Simulation summary

Task: estimate the r²SCAN result for tetragonal Ca4 Ge1 Si3 Sr4 (I4mm).
Answer: effective mass of electrons 0.39 mₑ

Q: What does HSE give for a substitutional sulfur impurity at the tellurium site (next to 6 Pb) in trigonal Cd1 Pb2 Se1 Te2 (P3m1) (site fraction 1/8)?
A: The calculated largest eigenvalue gap in the neighborhood of the Fermi level is 0.764 eV and the calculated occupied-unoccupied gap is 0.764 eV.

Task: estimate the HSE result for the (110) surface of KSrRhH6 (F-43m) (10.8 Å film).
Answer: γ_surf 0.38 J/m^2

Task: estimate the HSE06+D3 result for tetradymite-type Sb2SeTe2 (remark: doubtful).
Answer: calculated largest eigenvalue gap in the neighborhood of the Fermi level 0.434 eV and calculated occupied-unoccupied gap 0.434 eV
In experiments on Sb2SeTe2 (R-3m), the band gap is 0.34 eV (296 K, optical transmission).

Q: What does r²SCAN give for hexagonal C1 N1 Ta2 (P-6m2)?
A: The electronic density of states near the Fermi level (within about 0.2 eV) is 0.498 states/eV per atom and the ⟨vF⟩ is 4.016 10⁵ m/s.

Task: estimate the SCAN+rVV10 result for GeSSe (P21/c).
Answer: effective mass of electrons 0.72 mₑ

Task: estimate the r²SCAN result for the (110) tetragonal Sr4 Te5 Y1 surface (I4/m) (d_slab = 7.2 Å).
Answer: electronic density of states near the Fermi level (within about 0.2 eV) 0.446 states/eV per atom

Q: What does GGA-PBEsol give for the (100) orthorhombic Ca2 Sn1 Te3 surface (Immm) (d_slab = 8.9 Å)?
A: The ionisation energy is 3.98 eV.

Q: What does HSE give for Ge substituting for Sn in SrCaSn2O6 (Pmn21) (1 in 8)?
A: The length of lattice vector a is 7.928 Å, the unit-cell parameter b is 5.667 Å, the lattice constant c is 5.582 Å, the ⟨dNN⟩ (dopant site, 6-fold coordination) is 1.938 Å and the lattice volume change on a per-atom basis is -1.903 %.

Q: What does SevenNet-l3i5 (machine-learned potential) give for the (010) monoclinic Lu2 O7 Si2 surface (P21/c) (d_slab = 5.3 Å)?
A: The γ_surf is 1.08 J/m^2.

Q: What does r²SCAN+SOC give for a neutral aluminum antisite on the phosphorus site in trigonal Al2 In1 P1 Sb2 (P3m1) (54-atom supercell, referenced to the pure elements) (remark: doubtful: it includes the strain energy of another functional's geometry)?
A: The formation energy is 2.15 eV.

Q: What does r²SCAN give for trigonal Hf1 O1 Zr1 (P3m1)?
A: The electronic density of states near the Fermi level (within about 0.2 eV) is 0.241 states/eV per atom and the ⟨vF⟩ is 6.418 10⁵ m/s.

Task: estimate the HSE result for M′-SmTaO4 (remark: doubtful).
Answer: calculated largest eigenvalue gap in the neighborhood of the Fermi level 4.431 eV
Experimentally, SmTaO4 (monoclinic) has an optical gap of 3.68 eV (diffuse reflectance).

Q: What does GGA-PBEsol give for AuInTe2 (P21)?
A: The atomic volume is 28.5 Å^3/atom.

Task: estimate the HSE result for tetragonal Al3 In1 P4 (P-4m2).
Answer: calculated largest eigenvalue gap in the neighborhood of the Fermi level 2.073 eV and calculated occupied-unoccupied gap 2.073 eV

Task: estimate the SevenNet-0+D3(BJ) (machine-learned potential) result for monoclinic Mg6 S5 Se1 (C2/m) (remark: without LO-TO splitting).
Answer: ω_max(Γ) 320 cm-1

Q: What does HSE give for orthorhombic Mo1 O12 Sc4 W1 (Amm2)?
A: The average bond length from W to its 4 closest atoms is 1.775 Å.

Q: What does GGA-PBEsol give for the (100) monoclinic Ag1 Au1 Pd1 surface (C2) (d_slab = 9.2 Å) (remark: doubtful)?
A: The electronic density of states near the Fermi level (within about 0.2 eV) is 0.369 states/eV per atom.

Task: estimate the HSE result for a neutral As vacancy (site 2 of 2) in In2Al5P5As2 (R3m) (42-atom cell).
Answer: calculated largest eigenvalue gap in the neighborhood of the Fermi level 0.699 eV, calculated occupied-unoccupied gap 0.000 eV, net μ_spin per cell 1 Bohr magnetons and maximum atom-resolved spin moment 0.073 Bohr magnetons

Task: estimate the DFT-LDA result for a substitutional arsenic impurity at the tin site (site 2 of 4) in orthorhombic Ge3 Si3 Sn4 (Imm2) (x_As = 25%).
Answer: electronic density of states near the Fermi level (within about 0.4 eV) 0.231 states/eV per atom

Q: What does r²SCAN+D3(BJ) give for a nanosheet of monoclinic Hf5 S1 Se8 Te1 (Cm) (N = 2 layers)?
A: The EA is 4.94 eV.

Task: estimate the GGA-PBEsol result for a substitutional magnesium impurity at the lithium site in monoclinic Li2 Na2 O4 Ru1 (C2/m) (site fraction 1/6) (remark: not the ground state).
Answer: net μ_spin per cell 5 Bohr magnetons and maximum atom-resolved spin moment 1.013 Bohr magnetons

Q: What does r²SCAN give for BaSrCu2Ge6 (Amm2)?
A: The incompressibility is 69 GPa.

Q: What does r²SCAN give for a substitutional zinc impurity at the boron site in hexagonal B1 O3 Tl3 (P63/m) (site fraction 1/4)?
A: The length of lattice vector a is 9.465 Å, the lattice constant c is 3.731 Å, the ⟨dNN⟩ (dopant site, 3-fold coordination) is 1.876 Å and the lattice volume change on a per-atom basis is 3.129 %.

Task: estimate the PET-OMat-S (machine-learned potential) result for tetragonal Pd1 V8 (I4/mmm).
Answer: elastic tensor component C44 43.74 GPa, maximum zone-centre phonon frequency ω_max of the modelled cell 299.2 cm-1, Voigt-Reuss-Hill Poisson ratio ν_VRH 0.372, polycrystalline longitudinal elastic wave velocity vl 5.911 km s⁻¹, polycrystalline transverse sound velocity 2.669 km s⁻¹ and elastic-constant Debye temperature TD 375.2 K

Task: estimate the HLE17 result for the (11-20) monoclinic Al1 In4 P4 Sb1 surface (Cm) (d_slab = 8.4 Å).
Answer: EA 4.68 eV

Task: estimate the HSE result for a slab model of the (10-11) surface of Ag1 Cu2 Sn4 (~7 Å thick, indexed on the ordered crystal's axes, outermost Sn replaced by Bi).
Answer: workfunction 4.29 eV

Task: estimate the MACE-MPA-0 (machine-learned potential) result for SrMg2As2 (P-3m1).
Answer: atomic volume 25.4 Å^3/atom

Q: What does r²SCAN give for Ti4C2AsSe (P-6m2)?
A: The length of lattice vector a is 3.243 Å and the lattice constant c is 11.75 Å.

Q: What does r²SCAN give for the (100) surface of Li2SrGeS4 (I-42m) (16.3 Å film)?
A: The calculated E_gap is 2.60 eV.
In experiments on bulk Li2SrGeS4 (I-42m), the band gap is 3.75 eV (powder, optical absorption edge).

Task: estimate the r²SCAN result for tetragonal Pd1 Ta1 (P4/mmm).
Answer: length of lattice vector a 2.798 Å, lattice constant c 4.098 Å, density 14.87 g cm⁻³, mean nearest-neighbour distance 2.798 Å and minimum distance between any two atoms 2.798 Å

Task: estimate the r²SCAN result for a substitutional zinc impurity at the cobalt site (6-fold site) in inverse spinel NiCo2O4 (Imma) (site fraction 1/8).
Answer: ⟨dNN⟩ (dopant site, 6-fold coordination) 2.055 Å